NbZrCN (space group P4mm), [001] axis strained uniaxially by -3%
functional: PBE
calculated band gap: 0.00 eV

CeEu3O4 (space group Amm2), under 15 GPa
functional: PBE
lattice constant a: 3.698 Å
lattice constant b: 7.379 Å
lattice constant c: 10.43 Å
density: 7.698 g/cm³
mean distance to the nearest neighbour: 2.235 Å
mean distance from the Eu site to its 4 nearest neighbours: 2.273 Å

GeSi2N4 (space group Pm), +2.4% biaxial strain parallel to (100)
functional: PET-OMAD-S (machine-learned potential)
volume: 11.4 Å³/atom

PbAlMn (space group P4/nmm)
functional: SevenNet-l3i5 (machine-learned potential)
shear modulus (Hill average): 31.55 GPa
Young's modulus (Hill average): 74.00 GPa
elastic constant C11: 115.7 GPa
elastic constant C12: 22.69 GPa
elastic constant C13: 12.06 GPa
elastic constant C33: 47.53 GPa

zinc telluride (space group P63mc)
functional: PBEsol
remark: doubtful
mean electronic relative permittivity: 8.932
long-wavelength refractive index (mean over directions): 2.989
observed: ZnTe (F-43m): electronic permittivity 7.28 (300 K); ZnTe (cubic, point group -43m, F-43m): refractive index 3.06 (single crystal, at 589 nm)

beta-silicon nitride, input structure in space group P63/m
functional: PBEsol
volume: 10.5 Å³/atom
observed: volume 10.39 Å³/atom (150 K, diffraction)

Hf2Ti3C2N3 (space group Imm2)
functional: r2SCAN
lattice constant a: 3.120 Å
lattice constant b: 4.415 Å
lattice constant c: 15.55 Å
density: 8.786 g/cm³
mean distance to the nearest neighbour: 2.168 Å

CuPtNi (space group P3m1)
functional: revPBE
net moment: 0.20 μB/atom

PtMnTe2 (space group P-3m1), [11-20] axis strained uniaxially by -1.5%
functional: PBE
net moment: 0.00 μB/atom

SnTiPb2O6 (space group P4/mmm)
functional: r2SCAN+rVV10
hole mass (harmonic mean over directions): 0.510 m_e

AuCoMn2P2 (space group Pmn21)
functional: PBE
lattice constant a: 3.730 Å
lattice constant b: 6.218 Å
lattice constant c: 7.142 Å
density: 8.576 g/cm³
mean distance to the nearest neighbour: 2.343 Å

Ga2PAs (space group P3m1)
functional: GFN1-xTB (tight binding)
shear modulus (Hill average): 34.14 GPa
Young's modulus (Hill average): 86.79 GPa
elastic constant C11: 113.1 GPa
elastic constant C12: 44.75 GPa
elastic constant C13: 29.96 GPa
elastic constant C33: 132.9 GPa